DFT results

r²SCAN gives tetragonal ordered Ga0.5Al0.5N (space group I-42d) a most intense Raman peak of 653 1/cm, an area percentage of the strongest Raman peak of 37, a Raman scattering efficiency of the most intense mode of 42 ×10⁻⁹ per cm per sr, a Raman scattering efficiency integrated over the whole spectrum of 110 ×10⁻⁹ per cm per sr and an orientationally averaged clamped-ion permittivity of 4.80. When Ga0.5Al0.5N (alloy, P63mc) is measured, the electronic permittivity is 4.4 (film, in the basal plane, infrared ellipsometry).